| Formula | Space group | Case | Theory | Remark | Result | measured |
|---|---|---|---|---|---|---|
| Sc3InN4 | R-3m | - | SevenNet-0 (machine-learned potential) | - | bulk modulus B<sub>0</sub> 177 GPa | - |
| VTiNbO6 | Cm | - | DFT (r2SCAN) | - | largest local spin magnetic moment μ<sub>spin</sub> 1.730 μ_B | - |
| Al5P4As | I-4m2 | - | PET-OMAD-S (machine-learned potential) | without LO-TO splitting | highest-frequency Γ mode without LO–TO splitting 466 cm⁻¹ | - |
| hexagonal tungsten disilicide | - | +2% equibiaxial strain in (11-20) | PET-MAD-S 1.6 (machine-learned potential) | - | strain energy per atom 14.39 meV/atom; average in-plane stress (tensile positive) 8.501 GPa | - |
| GeSb<sub>2</sub>Se<sub>4</sub> | R3m, no. 160 | - | rVV10 | - | enthalpy of formation -0.25 eV/atom | - |
| disilicon dinitride oxide (Si<sub>2</sub>N<sub>2</sub>O) | Cmc2<sub>1</sub>, no. 36 | -2.4% equibiaxial strain in (001) | DFT (PBEsol) | - | longest Si bond length in the first coordination shell 1.723 Å; strain along the (001) plane normal 0.412 % | - |
| ScIn3O6 | R3 | -1% uniaxial strain along [11-20] | DFT (PBEsol) | - | electron band mass 0.27 m_e | - |
| Ti<sub>3</sub>PbSr<sub>2</sub>O<sub>9</sub> | P4/mmm, no. 123 | +0.5% equibiaxial strain in (001) | DFT (PBE) | - | strain energy per atom 0.521 meV/atom; average in-plane stress (tensile positive) 1.623 GPa | - |
| MgCdSn2O4 | Pm | - | r2SCAN+rVV10 | - | theoretical band gap 0.80 eV | - |
| indium arsenide (InAs) | - | +2% equibiaxial strain in (001) | PBE+D3 | without LO-TO splitting | highest-frequency Γ mode without LO–TO splitting 202 cm⁻¹ | unstrained InAs (zinc blende, F-43m): highest zone-centre phonon = 218.7 cm⁻¹ (300 K, micro-Raman backscattering) |
| nickel disilicide (NiSi<sub>2</sub>) | Fm-3m, no. 225 | +1.5% shear, axes [001] and [110] | DFT (LDA) | - | average DOS within approximately ±0.2 eV of the Fermi level 0.290 states/eV per atom; average band velocity magnitude at E<sub>F</sub> 6.526 10⁵ m/s; strain energy per atom 0.696 meV/atom; stress in shear 1.255 GPa | - |
| VNbTaC<sub>2</sub> | R3m, no. 160 | - | RPBE+SOC | - | average DOS within approximately ±0.2 eV of the Fermi level 0.401 states/eV per atom | - |
| NiPdPt<sub>2</sub>Ge<sub>4</sub> | Pm, no. 6 | at 6 GPa | SCAN | - | average DOS within approximately ±0.2 eV of the Fermi level 0.278 states/eV per atom | - |
| Mn3O4 | I41/amd | - | DFT (PBEsol) | not the ground state | length of lattice vector a 5.764 Å; c lattice constant 9.344 Å; mass per unit volume 4.896 g/cm³; mean nearest-neighbor separation 1.945 Å | a = 5.76, c = 9.44 Å (hausmannite), density = 4.856 g/cm³ (hausmannite) |
| Pt<sub>2</sub>TaSe<sub>4</sub>Te<sub>2</sub> | C2/m, no. 12 | - | DFT (PBEsol) | - | average DOS within approximately ±0.2 eV of the Fermi level 0.686 states/eV per atom | - |
| Hf<sub>3</sub>Ge | Pm-3n, no. 223 | same cell size and shape as Nb<sub>3</sub>Ge | DFT (r2SCAN) | - | Hill-averaged Poisson ratio 0.330; longitudinal sound velocity v<sub>l</sub> (polycrystalline) 4.612 km s⁻¹; v<sub>t</sub> (polycrystal) 2.323 km s⁻¹; Debye temperature from elastic wave velocities 301.4 K | - |
| CaSrO<sub>2</sub> | R-3m, no. 166 | - | DFT (PBE) | - | electron band mass 0.55 m_e | - |
| PdIr<sub>3</sub> | Pm-3m, no. 221 | same cell size and shape as Ni<sub>3</sub>Pd | DFT (r2SCAN) | - | bulk modulus B<sub>0</sub> 808 GPa | - |
| delafossite copper aluminum oxide | R-3m, no. 166 | - | DFT (r2SCAN) | - | mass per unit volume 5.137 g/cm³; mean nearest-neighbor separation 1.875 Å; length of lattice vector a 2.843 Å; c lattice constant 16.97 Å; mean Al-site bond distance (CN = 6) 1.903 Å | density = 5.06 g/cm³ (delafossite), a = 2.86 Å (delafossite, X-ray diffraction) |
| HgPbS<sub>2</sub> | P3m1, no. 156 | - | hybrid DFT (HSE06) | - | theoretical band gap 1.44 eV | - |
| NiPtMnFe | Pmmm, no. 47 | (001) biaxial strain, ε<sub>∥</sub> = +3%, ε<sub>⊥</sub> = 0 | DFT (PBEsol) | - | average DOS within approximately ±0.4 eV of the Fermi level 0.922 states/eV per atom; largest local spin magnetic moment μ<sub>spin</sub> 3.292 μ_B; average in-plane stress (tensile positive) 10.79 GPa | - |
| RuHfSn<sub>2</sub>O<sub>6</sub> | C2/m, no. 12 | - | DFT (PBE) | - | average DOS within approximately ±0.2 eV of the Fermi level 0.349 states/eV per atom; degree of spin polarisation around E<sub>F</sub> -83.88 %; largest local spin magnetic moment μ<sub>spin</sub> 0.987 μ_B | - |
| MgZnO2 | Cmmm | - | hybrid DFT (HSE06) | - | theoretical band gap 3.63 eV | Mg0.5Zn0.5O (alloy): band gap = 4.5 eV (film) |
| boron nitride (BN) | Fmm2, no. 42 | +3% equibiaxial strain in (010) | GFN1-xTB (tight binding) | - | strain energy per atom 51.17 meV/atom; average in-plane stress (tensile positive) 27.54 GPa | - |
| Ti<sub>2</sub>ZrHfO<sub>8</sub> | Pm, no. 6 | - | HSEsol | - | theoretical band gap 4.27 eV | - |
| rock-salt europium monoxide | - | -0.5% [111] uniaxial strain | PBE+U | - | magnetic moment 3.50 Bohr magnetons per atom | unstrained EuO (cubic, Fm-3m): saturation moment per atom = 3.5 μB |
| YAsSe2Te2 | No. 187 | using the YTaSe2Te2 cell parameters | PBE+D3(BJ) | - | average DOS within approximately ±0.2 eV of the Fermi level 0.827 states/eV per atom | - |
| Al<sub>2</sub>GaIn<sub>3</sub>Sb<sub>6</sub> | P-4m2, no. 115 | - | MACE-MPA-0 (machine-learned potential) | - | lowest zone-center optical phonon frequency (negative if imaginary) 34.54 cm⁻¹ | - |
| Ge<sub>4</sub>SSe<sub>3</sub> | Pm, no. 6 | -0.5% [001] uniaxial strain | DFT (LDA) | doubtful | harmonic mean of the directional hole effective masses 0.476 m_e | - |
| LiK<sub>2</sub>Sb | Cmcm, no. 63 | - | PET-OMAD-S (machine-learned potential) | - | volume 34.4 A^3/atom | - |
| Zn<sub>4</sub>CdO<sub>5</sub> | I-4m2, no. 119 | - | PET-OMat-S (machine-learned potential) | - | C44 49.29 GPa; Hill-averaged Poisson ratio 0.366; longitudinal sound velocity v<sub>l</sub> (polycrystalline) 5.408 km s⁻¹; v<sub>t</sub> (polycrystal) 2.489 km s⁻¹; Debye temperature from elastic wave velocities 353.2 K | - |
| hcp indium | P6<sub>3</sub>/mmc, no. 194 | - | DFT (r2SCAN) | - | average DOS within approximately ±0.4 eV of the Fermi level 0.466 states/eV per atom | - |